Calculated properties

DFT (LDA) predicts that Pb3ZnO4 [Cm] (on the lattice of Sn3ZnO4) has a calculated band-gap energy of 0.86 eV.
PBE+D3(BJ) predicts that Al2PAs [P3m1] (at 1.5 GPa) has a calculated band-gap energy of 1.69 eV.
DFT-r2SCAN gives alpha-quartz germanium dioxide a calculated band-gap energy of 4.08 eV. In experiments on it, the band gap is 6.6 eV (hexagonal, quartz type).
HSE06@PBE gives a nanosheet of MoS2 (molybdenum disulfide) (biaxial in-plane strain ε = -1.6%) a calculated band-gap energy of 2.37 eV.
DFT-PBE predicts that SnSiO4 [P-3m1] (remark: doubtful) has a calculated band-gap energy of 1.80 eV.
DFT-PBE predicts that TiVCo2Si2 [Pmc21] (+2.4% uniaxial strain along [001], other dimensions held) has a calculated band-gap energy of 0.00 eV.
PBEsol0 gives YScIn2N4 [Cm] (biaxial ε∥ = +2%, (100) plane) a calculated band-gap energy of 2.53 eV.
DFT-PBE gives TiNiGeSi [Pm] (ε_[100] = +2%, uniaxial) a calculated band-gap energy of 0.00 eV.
DFT-PBE gives InGaP2 [P-4m2] (on the lattice of InGaAs2) a calculated band-gap energy of 0.32 eV. Experimentally, unstrained InGaP2 (alloy, F-43m) has a band gap of 1.9 eV (295 K).
B3LYP gives RbBaI3 [Pnma] (in the RbPbI3 lattice) a calculated band-gap energy of 4.67 eV.
DFT-r2SCAN predicts that orthorhombic tridymite (silica) [C222_1] (ε_[001] = -1%, uniaxial) has a calculated band-gap energy of 6.19 eV. In experiments on unstrained SiO2 (amorphous), the band gap is 8.8 eV (photoconductivity threshold taken as the gap).
DFT (LDA) gives ScLuO3 [P3m1] a calculated band-gap energy of 3.59 eV.
GLLB-SC predicts that hexagonal Na3Sb [P63/mmc] (at 8 GPa) has a calculated band-gap energy of 2.76 eV. Experimentally, Na3Sb (hexagonal, P63/mmc) has a band gap of 1.1 eV (n-type photocathode).
HSEsol predicts that rutile tungsten dioxide [P4_2/mnm] has a calculated band-gap energy of 0.00 eV.
DFT-PBE predicts that Cr3Ge [Cmmm] has a calculated band-gap energy of 0.00 eV. Experimentally, Cr3Ge (A15, Pm-3n) has a band gap of 0 eV (a metal, no gap).
DFT-r2SCAN predicts that C1b AuMnSn has a calculated band-gap energy of 0.00 eV.